DFT results

As measured, Cr (Im-3m) has a band gap of 0 eV (a metal, no gap). According to r2SCAN, α-elemental chromium has a computed E_gap of 0.00 eV.
At the PBEsol+DMFT level, Au4Ni (I4/mmm, tetragonal) shows a computed E_gap of 0.00 eV.
According to HSE06, Zr3Pd2Ni2Bi2Sb2 (Pm, monoclinic) has a computed E_gap of 0.00 eV.
At the HSE06 level, Sn3GeTe4 (P2/c, monoclinic) (-1.5% uniaxial strain along [001]) shows a computed E_gap of 0.25 eV.
According to r2SCAN, Ba2LaTaO6 (P21/c) (+4.5% shear strain between [001] and [010]) has a computed E_gap of 4.06 eV.
At the HSE06 level, HgBe4S5 (I-4) shows a computed E_gap of 4.26 eV.
At the r2SCAN level, zinc titanium nitride (P3m1, trigonal) shows a computed E_gap of 1.35 eV.
According to MVS, CClSb (I4mm, tetragonal) has a computed E_gap of 2.83 eV.
According to HSE06, GaB4As3P2 (R3m, rhombohedral) has a computed E_gap of 0.00 eV.
At the MS0 level, Cr2Au5Si (Pbam, orthorhombic) (remark: not the ground state) shows a computed E_gap of 0.00 eV.
At the r²SCAN+D3(BJ) level, CuZnGaO3 (P3m1, trigonal) shows a computed E_gap of 0.00 eV.
According to HSE06, Sr2PtAuGa12 (I4/mmm, tetragonal) has a computed E_gap of 0.00 eV.
At the HSE06 level, La4PtNi2Pd (Pmm2, orthorhombic) shows a computed E_gap of 0.00 eV.
According to HSE12, CaAgBi2 (P4/nmm) has a computed E_gap of 0.00 eV.
At the HSE06 level, Sn2ZrPbO6 (P4mm) shows a computed E_gap of 2.74 eV.
At the HSE06 level, WTi2SiC4 (P3m1, trigonal) shows a computed E_gap of 0.00 eV.